DFT results

CuAl₂Se₄ [I4̄2m] by r2SCAN (remark: metallic, and in good metals electrons carry most of the heat) -> Wiedemann–Franz electronic thermal conductivity at 300 K 13 W/(m K), K/G 2.16, vl 4.00 km/s, shear-wave speed cs 2.14 km/s, mean sound speed 2.39 km/s, Debye temperature (ΘD) 249 K, minimum lattice thermal conductivity 0.56 W/(m K)
CaBi [P6₃/mmc] by r²SCAN+rVV10 (remark: metallic, and in good metals electrons carry most of the heat) -> κe at 300 K (Wiedemann–Franz, r2SCAN) 19 W/(m K), K/G 2.01, vl 3.23 km/s, shear-wave speed cs 1.77 km/s, mean sound speed 1.97 km/s, Debye temperature (ΘD) 181 K, minimum lattice thermal conductivity 0.36 W/(m K)
CaHgSn [P63mc] by r2SCAN (remark: metallic, and in good metals electrons carry most of the heat) -> Wiedemann–Franz electronic thermal conductivity at 300 K 11 W/(m K), K/G 1.63, vl 3.46 km/s, shear-wave speed cs 2.01 km/s, mean sound speed 2.23 km/s, Debye temperature (ΘD) 223 K, minimum lattice thermal conductivity 0.47 W/(m K)
Nb₂Se₂S [P2₁/m] by r2SCAN (remark: metallic, and in good metals electrons carry most of the heat) -> electronic thermal conductivity at 300 K from the Wiedemann–Franz law (PBEsol) 3.1 W/(m K), K/G 1.61, vl 4.77 km/s, shear-wave speed cs 2.78 km/s, mean sound speed 3.09 km/s, Debye temperature (ΘD) 339 K, minimum lattice thermal conductivity 0.78 W/(m K)
TiBe [Pm3̄m] by r2SCAN (remark: metallic, and in good metals electrons carry most of the heat) -> Wiedemann–Franz electronic thermal conductivity at 300 K 33 W/(m K), K/G 1.57, vl 8.00 km/s, shear-wave speed cs 4.69 km/s, mean sound speed 5.20 km/s, Debye temperature (ΘD) 667 K, minimum lattice thermal conductivity 1.8 W/(m K)
Y₂FeRu₃ [R3̄m] by r2SCAN (remark: metallic, and in good metals electrons carry most of the heat) -> electronic thermal conductivity at 300 K from the Wiedemann–Franz law (PBEsol) 16 W/(m K), K/G 3.96, vl 4.89 km/s, shear-wave speed cs 2.13 km/s, mean sound speed 2.40 km/s, Debye temperature (ΘD) 276 K, minimum lattice thermal conductivity 0.76 W/(m K)
Mn₃Al₅ [I4/mmm] by r2SCAN (remark: metallic, and in good metals electrons carry most of the heat) -> electronic thermal conductivity at 300 K from the Wiedemann–Franz law (PBEsol) 33 W/(m K), K/G 1.14, vl 6.95 km/s, shear-wave speed cs 4.41 km/s, mean sound speed 4.85 km/s, Debye temperature (ΘD) 598 K, minimum lattice thermal conductivity 1.5 W/(m K)
NiRu₃Al₄ [Pmmm] by r2SCAN (remark: metallic, and in good metals electrons carry most of the heat) -> Wiedemann–Franz electronic thermal conductivity at 300 K 79 W/(m K), K/G 1.73, vl 7.00 km/s, shear-wave speed cs 4.00 km/s, mean sound speed 4.45 km/s, Debye temperature (ΘD) 564 K, minimum lattice thermal conductivity 1.5 W/(m K)
LaCu₃Al₂ [Cmmm] by r2SCAN (remark: metallic, and in good metals electrons carry most of the heat) -> Wiedemann–Franz electronic thermal conductivity at 300 K 46 W/(m K), K/G 1.85, vl 5.28 km/s, shear-wave speed cs 2.96 km/s, mean sound speed 3.29 km/s, Debye temperature (ΘD) 382 K, minimum lattice thermal conductivity 0.95 W/(m K)
Zr₃N [R3̄c] by r2SCAN (remark: metallic, and in good metals electrons carry most of the heat) -> Wiedemann–Franz electronic thermal conductivity at 300 K 11 W/(m K), K/G 2.03, vl 5.95 km/s, shear-wave speed cs 3.25 km/s, mean sound speed 3.62 km/s, Debye temperature (ΘD) 409 K, minimum lattice thermal conductivity 1.0 W/(m K)
LiPtAl₂ [Fm3̄m] by r2SCAN (remark: metallic, and in good metals electrons carry most of the heat) -> Wiedemann–Franz electronic thermal conductivity at 300 K 120 W/(m K), K/G 1.98, vl 5.45 km/s, shear-wave speed cs 3.00 km/s, mean sound speed 3.34 km/s, Debye temperature (ΘD) 414 K, minimum lattice thermal conductivity 1.1 W/(m K)
ordered Hf₀.₅Ti₀.₅N [I4₁/amd] by r2SCAN (remark: metallic, and in good metals electrons carry most of the heat) -> Wiedemann–Franz electronic thermal conductivity at 300 K 28 W/(m K), K/G 1.57, vl 7.21 km/s, shear-wave speed cs 4.23 km/s, mean sound speed 4.69 km/s, Debye temperature (ΘD) 635 K, minimum lattice thermal conductivity 1.8 W/(m K)
TaNiRhCu [I-4m2] by r2SCAN (remark: metallic, and in good metals electrons carry most of the heat) -> Wiedemann–Franz electronic thermal conductivity at 300 K 62 W/(m K), K/G 2.75, vl 5.27 km/s, shear-wave speed cs 2.61 km/s, mean sound speed 2.93 km/s, Debye temperature (ΘD) 368 K, minimum lattice thermal conductivity 1.0 W/(m K)
YNiPt [Imma] by r2SCAN (remark: metallic, and in good metals electrons carry most of the heat) -> electronic thermal conductivity at 300 K from the Wiedemann–Franz law (PBEsol) 30 W/(m K), K/G 2.33, vl 4.66 km/s, shear-wave speed cs 2.43 km/s, mean sound speed 2.72 km/s, Debye temperature (ΘD) 316 K, minimum lattice thermal conductivity 0.81 W/(m K)
LaMgCu [P6̄2m] by r2SCAN (remark: metallic, and in good metals electrons carry most of the heat) -> Wiedemann–Franz electronic thermal conductivity at 300 K 8.4 W/(m K), K/G 3.19, vl 3.68 km/s, shear-wave speed cs 1.73 km/s, mean sound speed 1.95 km/s, Debye temperature (ΘD) 201 K, minimum lattice thermal conductivity 0.48 W/(m K)
V₅Ru [Cmmm] by r2SCAN (remark: metallic, and in good metals electrons carry most of the heat) -> Wiedemann–Franz electronic thermal conductivity at 300 K 47 W/(m K), K/G 3.64, vl 6.38 km/s, shear-wave speed cs 2.86 km/s, mean sound speed 3.23 km/s, Debye temperature (ΘD) 407 K, minimum lattice thermal conductivity 1.2 W/(m K)
C54 titanium disilicide [Fddd] by r2SCAN (remark: metallic, and in good metals electrons carry most of the heat) -> Wiedemann–Franz electronic thermal conductivity at 300 K 66 W/(m K), K/G 1.22, vl 8.69 km/s, shear-wave speed cs 5.44 km/s, mean sound speed 5.99 km/s, Debye temperature (ΘD) 741 K, minimum lattice thermal conductivity 1.9 W/(m K) [measured: longitudinal speed of sound = 8.63 km/s (at room temperature, from the elastic constants, on a single crystal), transverse speed of sound = 5.345 km/s (single crystal, Hill average of Nakamura's measured single-crystal elastic constants), mean speed of sound = 5.894 km/s (single crystal, Hill average of Nakamura's measured single-crystal elastic constants), Debye temperature = 662 K (single crystal, calorimetric, T^3 term of the specific heat)]
LaCuP [P6₃/mmc] by r2SCAN (remark: metallic, and in good metals electrons carry most of the heat) -> Wiedemann–Franz electronic thermal conductivity at 300 K 13 W/(m K), K/G 1.51, vl 5.46 km/s, shear-wave speed cs 3.24 km/s, mean sound speed 3.58 km/s, Debye temperature (ΘD) 393 K, minimum lattice thermal conductivity 0.90 W/(m K)
Rh₂ZrIn [I4/mmm] by r2SCAN (remark: metallic, and in good metals electrons carry most of the heat) -> Wiedemann–Franz electronic thermal conductivity at 300 K 52 W/(m K), K/G 2.42, vl 5.29 km/s, shear-wave speed cs 2.73 km/s, mean sound speed 3.06 km/s, Debye temperature (ΘD) 355 K, minimum lattice thermal conductivity 0.91 W/(m K)
ScZrTe [P4/nmm] by r2SCAN (remark: metallic, and in good metals electrons carry most of the heat) -> Wiedemann–Franz electronic thermal conductivity at 300 K 25 W/(m K), K/G 3.37, vl 4.44 km/s, shear-wave speed cs 2.05 km/s, mean sound speed 2.31 km/s, Debye temperature (ΘD) 242 K, minimum lattice thermal conductivity 0.59 W/(m K)
CaRhGe₃ [I4mm] by r2SCAN (remark: metallic, and in good metals electrons carry most of the heat) -> Wiedemann–Franz electronic thermal conductivity at 300 K 23 W/(m K), K/G 2.83, vl 4.70 km/s, shear-wave speed cs 2.30 km/s, mean sound speed 2.59 km/s, Debye temperature (ΘD) 287 K, minimum lattice thermal conductivity 0.72 W/(m K)
HfTi₂B₆ [P6/mmm] by r2SCAN (remark: metallic, and in good metals electrons carry most of the heat) -> Wiedemann–Franz electronic thermal conductivity at 300 K 110 W/(m K), K/G 1.00, vl 9.30 km/s, shear-wave speed cs 6.09 km/s, mean sound speed 6.68 km/s, Debye temperature (ΘD) 955 K, minimum lattice thermal conductivity 2.8 W/(m K)
Y₃ZrRh₄ [P4/mmm] by r2SCAN (remark: metallic, and in good metals electrons carry most of the heat) -> Wiedemann–Franz electronic thermal conductivity at 300 K 48 W/(m K), K/G 3.44, vl 4.65 km/s, shear-wave speed cs 2.13 km/s, mean sound speed 2.40 km/s, Debye temperature (ΘD) 266 K, minimum lattice thermal conductivity 0.69 W/(m K)
Cu₃Sn₄ [R3̄m] by r2SCAN (remark: metallic, and in good metals electrons carry most of the heat) -> Wiedemann–Franz electronic thermal conductivity at 300 K 82 W/(m K), K/G 2.63, vl 3.94 km/s, shear-wave speed cs 1.98 km/s, mean sound speed 2.22 km/s, Debye temperature (ΘD) 243 K, minimum lattice thermal conductivity 0.60 W/(m K)